DFT results

r²SCAN run on Co8Ir intermetallic [No. 139] finished: volume = 11 Å³ per atom
r2SCAN+U run on β-Li2TiO3 [C2/c] finished: volume = 9 Å³ per atom [expt.: volume = 8.86 Å³/atom (diffraction)]